{"compound": "Tl5Te3", "space_group": "I4/mcm", "method": "DFT-PBEsol", "a-axis lattice constant [Å]": 8.785, "lattice parameter c [Å]": 12.71, "density ρ [g cm⁻³]": 9.513, "mean nearest-neighbour distance [Å]": 3.159, "minimum distance from Tl to its nearest neighbors [Å]": 3.153, "distance from Tl to its farthest first-shell neighbor [Å]": 4.036, "experiment": "a = 8.93, c = 12.589 Å (diffraction), density = 9.29 g/cm³ (Cr5B3 type, X-ray density, X-ray diffraction)"}
{"compound": "ordered TiSi0.5Ge0.5", "space_group": "C2/m", "system": "(001) in-plane biaxial strain of -1.2%", "method": "DFT-PBE", "a-axis lattice constant [Å]": 4.385, "b-axis length [Å]": 3.634, "lattice parameter c [Å]": 7.673, "density ρ [g cm⁻³]": 5.354, "mean nearest-neighbour distance [Å]": 2.616, "minimum distance from Ti to its nearest neighbors [Å]": 2.589}